Simulation summary

## VCs2F5 [No. 62]
r2SCAN+U results
calculated density: 4.57 g/cm³
energy above the lowest-energy combination of other phases: 6 meV/atom

## Nb4FeP [P4/nbm], (111) surface
r²SCAN results
electron work function: 4.00 eV

## Cu5Li2Si4O14 [No. 2]
r2SCAN+U results
volume per atom: 10.8 Å3/atom
experiment: volume 10.82 Å³/atom (diffraction)

## Ta2Si [I4/mcm], (310) surface
r²SCAN results
electron work function: 4.25 eV

## In8Mg [No. 139]
the RPA on formation and cohesion (on r2SCAN's orbitals) results
RPA atomization energy per atom: 2.36 eV atom⁻¹

## Sn3KAs3 [No. 62]
DD-r2SCANH with spin-orbit coupling results
DD-r2SCANH minimum direct gap minus fundamental gap: 0.22 eV

## GaNi3Sc3 [No. 63]
r²SCAN results
remark: the crystal is unstable
exothermicity of the H2 uptake reaction: 2.09 eV per molecule

## TiZrAs (110) surface [No. 139]
r²SCAN results
surface formation energy: 1.82 J/m^2

## rock-salt magnesium oxide
HSE results
calculated bandgap energy: 6.54 eV
experiment: band gap 7.8 eV (direct)

## MnW3B3 [No. 63]
r²SCAN results
volume per atom: 10.4 Å3/atom

## LaLuSe2 [R-3m]
r²SCAN results
formation energy from the elements: -2.03 eV atom⁻¹

## CoY2Se [No. 63]
r²SCAN results
energy difference ΔE = E(AFM) − E(FM) with both states in the same structure: -53.5 meV per magnetic atom
change in ferromagnetic stabilization energy per 1% increase in volume: -1.31 meV per magnetic atom
FM/AFM ratio of local magnetic moment magnitudes: 1.04
volume change on going from antiparallel to parallel spin order: -0.32 %